{"compound": "Sr3HfSnO7", "space_group": "I4mm", "method": "SevenNet-l3i5 (machine-learned potential)", "elastic constant C44 [GPa]": 63.75}
{"compound": "ZnPbI4", "space_group": "R-3m", "method": "DFT-LDA", "formation energy [eV/atom]": -0.9}
{"compound": "Cr2Pb2Te5", "space_group": "P-3m1", "method": "DFT-LDA", "net magnetic moment [μB/atom]": 0.7}
{"compound": "InGa3Al2N6", "space_group": "Cm", "system": "+2% biaxial strain in the (001) plane", "method": "DFT (PBE)", "lattice constant a [Å]": 12.21, "lattice constant b [Å]": 3.304, "lattice constant c [Å]": 7.612, "density [g/cm³]": 5.184, "mean distance to the nearest neighbour [Å]": 1.954, "shortest distance from Ga to its first shell of neighbours [Å]": 1.942}
{"compound": "V2Ti3Si3", "space_group": "P63/mcm", "method": "DFT (r2SCAN)", "density of states within about 0.4 eV of the Fermi level [states/eV per atom]": 0.621}
{"compound": "Al4Pt3", "space_group": "C2/m", "system": "same cell size and shape as Ni3Al4", "method": "DFT (PBEsol)", "mean distance to the nearest neighbour [Å]": 2.407, "mean distance from the Pt site to its first shell of neighbours [Å]": 2.599}
{"compound": "Ga3SbN4", "space_group": "P3m1", "method": "r2SCAN+SOC", "formation energy [eV/atom]": -0.2}
{"compound": "η-Sn4Au", "space_group": "Ccce", "system": "-0.75% (001) biaxial strain", "method": "PET-OMAD-S (machine-learned potential)", "volume [Å³/atom]": 25, "experiment": "unstrained Sn4Au (Aea2): volume = 24.84 Å³/atom (diffraction)"}
{"compound": "AlInSb2", "space_group": "R3m", "method": "r2SCAN+rVV10", "remark": "doubtful: it includes the strain energy of another functional's geometry", "energy relative to the P-4m2 order [meV/atom]": 7.244}
{"compound": "Ga5In3Se6S2", "space_group": "P3m1", "system": "+1% (0001) biaxial strain", "method": "rev-vdW-DF2", "hole mass (harmonic mean over directions) [m_e]": 0.157, "energy relative to the unstrained cell [meV/atom]": 1.395, "mean in-plane stress, positive in tension [GPa]": 0.924}
{"compound": "Al2Co", "space_group": "Cmmm", "method": "DFT (PBE)", "calculated band gap [eV]": 0.0}
{"compound": "PtZrSn2S4Se4", "system": "two-dimensional crystal, uniaxial strain of +3% in the sheet plane, transverse to the shortest primitive vector", "method": "PBE0@PBE", "electron affinity [eV]": 5.1}
{"compound": "Co4GeSi3", "space_group": "P21", "system": "at 10 GPa", "method": "DFT (r2SCAN)", "density of states within about 0.4 eV of the Fermi level [states/eV per atom]": 0.306}
{"compound": "Zr2BiKO6", "space_group": "P4/mmm", "method": "optB88-vdW", "mean electron effective mass [m_e]": 0.46}
{"compound": "ScTaNb2Mn2", "space_group": "Imm2", "system": "-2% biaxial strain in the (001) plane", "method": "DFT (PBE)", "density of states within about 0.2 eV of the Fermi level [states/eV per atom]": 0.708}
{"compound": "GeSi2O6", "space_group": "C2", "method": "PBE+D3", "remark": "doubtful", "hole mass (harmonic mean over directions) [m_e]": 3.402}
{"compound": "MoW2S6", "system": "sheet", "method": "LDA+SOC", "electron affinity [eV]": 4.3}
{"compound": "ZnFeTe2", "space_group": "P-4m2", "system": "+3.6% (001) biaxial strain", "method": "rev-vdW-DF2", "lattice constant a [Å]": 4.186, "lattice constant c [Å]": 5.891, "density [g/cm³]": 6.055, "mean distance to the nearest neighbour [Å]": 2.672, "shortest distance from Te to its first shell of neighbours [Å]": 2.672, "longest distance from Te to its first shell of neighbours [Å]": 2.672}
{"compound": "GeSiO4", "space_group": "Cmmm", "system": "-1% biaxial strain in the (001) plane", "method": "GW (G0W0@PBE)", "calculated band gap [eV]": 5.7}
{"compound": "Ag2PbSbI", "space_group": "P3m1", "method": "r2SCAN+rVV10", "volume [Å³/atom]": 30}
{"compound": "SnSSe", "system": "two-dimensional crystal, same cell size and shape as TiSSe", "method": "hybrid DFT (HSE06)", "calculated band gap [eV]": 1.0}
{"compound": "bismuth triselenide (Bi2Se3)", "space_group": "Pnma", "system": "-3% (010) biaxial strain", "method": "PBE+D3(BJ)", "volume [Å³/atom]": 26, "experiment": "unstrained Bi2Se3 (Pnma): volume = 28.11 Å³/atom (diffraction)"}
{"compound": "IrRu", "space_group": "P-6m2", "method": "CHGNet 0.3.0 (machine-learned potential)", "volume [Å³/atom]": 14}
{"compound": "AlY3N4", "space_group": "P3m1", "method": "HSE06@PBE", "calculated band gap [eV]": 2.6}
{"compound": "MoLaCsO5", "space_group": "P4/nmm", "system": "under 6 GPa pressure", "method": "DFT (PBEsol)", "change in volume [%]": -12.64}
{"compound": "Sn4KP3O12", "space_group": "R3c", "system": "-1.2% (0001) biaxial strain", "method": "SevenNet-l3i5 (machine-learned potential)", "remark": "doubtful: this method may have relaxed the cell to another structure than the given one", "volume [Å³/atom]": 18, "experiment": "unstrained Sn4KP3O12 (R3c): volume = 16.74 Å³/atom (293 K, diffraction)"}
{"compound": "MgCdSe2", "space_group": "P3m1", "method": "DFT (r2SCAN)", "mean electron effective mass [m_e]": 0.16}
{"compound": "Ge2Bi2SeTe4", "space_group": "Cm", "method": "GLLB-SC", "hole mass (harmonic mean over directions) [m_e]": 0.193}
{"compound": "Al2Th", "space_group": "P6/mmm", "method": "DFT (r2SCAN)", "formation energy [eV/atom]": -0.5, "experiment": "formation enthalpy = -140 kJ/mol (298 K, direct synthesis calorimetry)"}
{"compound": "RuCdP2", "space_group": "R3m", "method": "DFT (PBE)", "volume [Å³/atom]": 21}
{"compound": "Cs2Na3CoO4", "space_group": "Ibam", "method": "PBE+U", "volume [Å³/atom]": 19}
{"compound": "fluorite cadmium(II) fluoride", "system": "-2% (111) biaxial strain", "method": "PET-OMat-S (machine-learned potential)", "energy relative to the unstrained cell [meV/atom]": 2.652, "mean in-plane stress, positive in tension [GPa]": -1.638}